Simulation summary

Q: What does rSCAN give for MoSi2-type AlAu2 (space group I4/mmm) ((001)-plane biaxial strain: +0.5%)?
A: The mean density of states in a window of roughly ±0.2 eV centred on E_F is 0.231 states/eV per atom and the ⟨v_F⟩ is 12.14 10⁵ m/s.

Q: What does DFT-HSE06 give for GaAl3N2Sb2 (space group P3m1) (remark: doubtful: it includes the strain energy of another functional's geometry)?
A: The formation enthalpy is -0.25 eV per atom.

Q: What does DFT-HSE06 give for Na2PtSe2 (space group Cmc21) (+2.4% uniaxial strain along [010])?
A: The theoretical band-gap energy is 1.87 eV.

Task: estimate the r2SCANh result for Sn2Ag4Se3STe2 (space group P1).
Answer: mixing energy relative to Ag2SnSe2Te and Ag2SnS2Te in the Cmc21 structure -0.060 meV per atom

Task: estimate the TASK result for Cu5Co (space group P4/mmm) (+2.25% strain along [001], no Poisson relaxation).
Answer: mean density of states in a window of roughly ±0.2 eV centred on E_F 0.406 states/eV per atom, near-E_F spin polarization -41.19 % and largest on-site spin moment 2.041 μB

Q: What does DFT-PBEsol give for Ru3ZrB (space group Pm-3m)?
A: The room-temperature resistivity is 11.0 μΩ-cm.

Task: estimate the DFT-HSE06 result for Hg2Mg2SSe3 (space group P3m1).
Answer: density 5.523 g/cc, average nearest-neighbor distance ⟨d_NN⟩ 2.567 Å, unit-cell parameter a 4.256 Å, cell parameter along the c axis 13.78 Å and average Hg-site bond length (4 nearest neighbors) 2.630 Å

Task: estimate the DFT-r2SCAN result for CaBeSbH (space group P3m1) (remark: without LO-TO splitting).
Answer: highest Γ-point phonon frequency 1543 cm^-1

Q: What does DFT-PBEsol give for TiZnF6 (space group C2/m)?
A: The static dielectric constant κ is 8.8.

Q: What does DFT-PBEsol give for V2HfN (space group P4/nmm) (constrained to the HfTa2N lattice)?
A: The lowest optical phonon frequency at Γ (imaginary shown as negative) is 65.63 cm^-1.

Q: What does DFT-PBEsol give for BaS3 (space group Aea2) (-1.2% [010] uniaxial strain) (remark: doubtful)?
A: The static dielectric constant κ is 10.0.

Q: What does DFT-HSE06 give for Ru2Ti2C3N (space group Cmmm)?
A: The theoretical band-gap energy is 0.00 eV.

Q: What does DFT-r2SCAN give for CoTiNi2N (space group P4/mmm) (remark: doubtful)?
A: The mean density of states in a window of roughly ±0.4 eV centred on E_F is 0.884 states/eV per atom, the near-E_F spin polarization is -58.11 %, the maximum zone-centre vibrational frequency of the computational cell is 641.6 cm^-1 and the largest on-site spin moment is 1.376 μB.

Task: estimate the DFT-PBEsol result for Al2Mn (space group P4/mmm).
Answer: atomic volume 15.6 Å3/atom

Task: estimate the r2SCAN0 result for GaS (space group R3m) (under biaxial strain of +3% in the (0001) plane, other dimensions fixed).
Answer: theoretical band-gap energy 2.99 eV
Experiment gives GaS (3-layer polytype, R3m) a band gap of 2.53 eV (nanostructure, optical).

Task: estimate the DFT-PBEsol result for Lu4S2TeSeH4 (space group C2/m).
Answer: transverse elastic wave velocity in the polycrystal 2.898 km s⁻¹ and Debye temperature derived from elastic moduli 385.7 K